Computed values

trigonal Hg3Zn3S4Te2 (P3m1); BEEF-vdW; theoretical Eg: 0.00 eV
monoclinic Pb5HgS6 (lead mercury sulfide) (C2/m), biaxially strained by -0.8% in the (001) plane; r2SCAN meta-GGA; CBM effective mass: 0.22 m₀
cubic Sc2Ti2O7 (scandium titanium oxide) (Fd-3m); HSE06 hybrid DFT; theoretical Eg: 4.05 eV
tetragonal intermetallic IrAl8 (I4/mmm); PET-OMAD-S (machine-learned potential); volume per atom: 15.3 Å³/atom
orthorhombic intermetallic V4Pd3Pt (Fmm2); DFT (PBEsol); density of states N(E) averaged over approximately EF ± 0.2 eV: 1.173 states/eV per atom
rhombohedral LiBi2NbO6 (lithium bismuth niobium oxide) (R3), ordered, space group R3, 40% unlike pairs; r2SCAN meta-GGA (remark: doubtful: a label or description may not fit the structure that was computed); volume per atom: 14.2 Å³/atom
trigonal intermetallic MnTaNb (P3m1), using the TiTaNb cell parameters; MACE-MPA-0 (machine-learned potential); Voigt–Reuss–Hill shear modulus: 28.48 GPa; VRH-averaged elastic modulus E: 71.52 GPa; C11: 62.77 GPa; C12: 19.30 GPa; C13: 50.93 GPa; C33: 151.0 GPa
tetragonal TiNb4C4 (titanium niobium carbide) (I4/m), +2% [110] uniaxial strain, lateral dimensions fixed; optB86b-vdW; theoretical Eg: 0.00 eV
W2RuPd2Si4 (P3m1); DFT (PBEsol); density of states N(E) averaged over approximately EF ± 0.2 eV: 0.397 states/eV per atom; Voigt–Reuss–Hill shear modulus: 50.99 GPa; VRH-averaged elastic modulus E: 139.8 GPa; C11: 253.8 GPa; C12: 156.2 GPa; C13: 137.4 GPa
triclinic C7H6ClN3O4S2 (P1), biaxially strained by +1% in the (001) plane; rVV10 (remark: doubtful: the cell isn't fully relaxed); theoretical direct band gap: 3.348 eV
monoclinic Au2CuAlTe4 (gold copper aluminum telluride) (C2); DFT (PBEsol); volume per atom: 28.2 Å³/atom
tetragonal CO2 (P42/mnm), under an applied pressure of 1 GPa; HSE06+D3; volume per atom: 13.7 Å³/atom [experiment: CO2 (Pa-3) at ambient pressure: volume 14.82 Å³/atom (150 K, diffraction)]
W3MoS8 (Imm2), -2% biaxial strain in the (010) plane; r2SCAN+D3(BJ) (remark: doubtful); CBM effective mass: 0.52 m₀
tetragonal HgZn4SSe4 (I-4m2); r2SCAN meta-GGA; volume per atom: 23.3 Å³/atom
tetragonal intermetallic ScZrBi (I4/mmm); PET-OMAD-S (machine-learned potential); formation energy: -0.57 eV per atom
Tl2CdTiS4 (I-42m); r2SCAN meta-GGA; formation energy: -0.92 eV per atom